C8H19AlCl2N2 (P21): calculated and measured properties

Volume. Calculations give 9.345 Å³/atom with rVV10, 8.668 Å³/atom with DFT (LDA), 9.286 Å³/atom with SevenNet-l3i5+D3(BJ) (machine-learned potential), 9.33 Å³/atom with r2SCAN+rVV10 and 9.511 Å³/atom with HSE06+D3. In the lab it is 9.81 Å³/atom (100 K, diffraction).